First-principles data

Measurements on NaBr (Fm-3m) find a highest zone-centre phonon of 135 cm⁻¹ (film, far-infrared transmission). PBEsol gives rock-salt NaBr (Fm-3m) (remark: without LO-TO splitting) a highest zone-center phonon of 138 cm⁻¹.

rev-vdW-DF2 predicts that hexagonal CdSe (uniaxially strained by +1% along [0001]) (remark: without LO-TO splitting) has a highest zone-center phonon of 175 cm⁻¹.

MACE-MPA-0 (machine-learned potential) gives BeSeTeZn (P3m1) a shear modulus (Hill average) of 30.03 GPa, a Young's modulus (Hill average) of 77.15 GPa, an elastic constant C11 of 104.8 GPa, an elastic constant C12 of 43.43 GPa, an elastic constant C13 of 27.82 GPa and an elastic constant C33 of 129.2 GPa.

PBE gives bcc Mo (under 6 GPa pressure) a density of states within about 0.2 eV of the Fermi level of 0.624 states/eV per atom and a mean Fermi velocity of 7.994 10⁵ m/s.

PBEsol predicts that AgAlCoTi (P4mm) ((001) biaxial strain, ε = -2.4%) has a strain normal to the (001) plane of 3.742 %.

Experimentally, AsGa (F-43m) has a band gap of 1.42 eV (cubic, direct). GW (G₀W₀@PBEsol) gives zinc-blende AsGa (F-43m) a calculated band gap of 1.18 eV.

MACE-MPA-0 (machine-learned potential) gives As4Au3La3 (I-43d) a volume of 24.3 Å³ per atom.

r²SCAN gives D023 Al3Hf (I4/mmm) ((100)-plane biaxial strain: +2.25%, cell clamped out of plane) a density of states within about 0.2 eV of the Fermi level of 0.273 states/eV per atom, an energy relative to the unstrained cell of 14.18 meV/atom and a mean in-plane stress, positive in tension of 5.724 GPa.

GFN1-xTB (tight binding) gives Si5Sn (P3m1) a bulk modulus of 76 GPa.

MACE-MPA-0 (machine-learned potential) predicts that 2H-GaP has an elastic constant C44 of 35.96 GPa.

LDA gives ordered Cs0.5Na0.5GeBr3 (Pm) a calculated band gap of 2.82 eV.

PBE predicts that FePtPdNi (Pmmm) (-2.4% biaxial strain in the (001) plane) has a longest distance from Pd to its first shell of neighbours of 2.731 Å and a strain normal to the (001) plane of 2.674 %.

PET-OMat-S (machine-learned potential) predicts that Mn6N2NiPt (P4/mmm) ((001) biaxial strain, ε = -1.2%) has a volume of 11.6 Å³ per atom.

MS2 predicts that GaIMnSe2 (P2/m) (remark: not the ground state) has a density of states within about 0.2 eV of the Fermi level of 0.057 states/eV per atom, a spin polarisation near the Fermi level of 20.64 % and a largest spin moment on one atom of 4.433 μB.

When GaP0.5As0.5 (alloy, F-43m) is measured, the smallest direct gap is 2.04 eV (polycrystal, 1e+17 carriers per cm³, 300 K, electroreflectance). GW (G₀W₀@PBE) gives ordered GaP0.5As0.5 (P3m1) a calculated smallest direct gap of 1.568 eV.

PBE predicts that CsLuMn2O6 (P-6m2) (under 1.5 GPa pressure) has a density of states within about 0.2 eV of the Fermi level of 0.163 states/eV per atom, a spin polarisation near the Fermi level of 21.07 % and a largest spin moment on one atom of 2.642 μB.

PBE+D3(BJ) gives ReSSe (P-3m1) (+2% biaxial strain in the (0001) plane) a volume of 18.2 Å³ per atom.

PBE gives Ca3MgNi14 (R3m) a lattice constant a of 4.916 Å and a lattice constant c of 35.68 Å.

PBE gives a two-dimensional structure of SeTeW (biaxial in-plane strain ε = +3%) (remark: doubtful) an ionization energy of 4.62 eV.

SevenNet-l3i5 (machine-learned potential) predicts that HfTa3NbC5 (I4mm) has an elastic constant C44 of 125.4 GPa.

PBEsol predicts that ordered Ba0.5Sr0.5TiO3 (Amm2) (under 8 GPa pressure) has an electron effective mass of 0.53 electron masses.

HSE06 gives SnSi5Ge6 (Pm) (+1.8% shear strain between [010] and [100]) a calculated band gap of 0.82 eV.

PET-OMAD-S (machine-learned potential) predicts that I5La3Si (P-1) has a lowest optical phonon at the zone centre (negative if imaginary) of 14.94 cm⁻¹.

PBE gives AgLa3S7Si (P63) ((0001) biaxial strain, ε = -1.5%) (remark: doubtful) an electron effective mass of 1.02 electron masses.